Computed values

DFT-r2SCAN predicts that PtCuIn4 (space group P4/mmm, no. 123) has a net spin moment of 0.00 μB per atom.
DFT-r2SCAN predicts that a V_Cu⁰ center in Tb4Pt3Cu (space group Pm, no. 6) (Cu-rich) has an energy of formation of 0.75 eV.
r2SCANh gives Bi15GaZr8O40 (space group P1, no. 1) a calculated band gap Eg of 3.12 eV.
r2SCAN+rVV10 gives RbSb (space group P21/c, no. 14) an atomic volume of 41.4 Å3/atom. As measured, it has a volume of 41.24 Å³/atom (293 K, diffraction).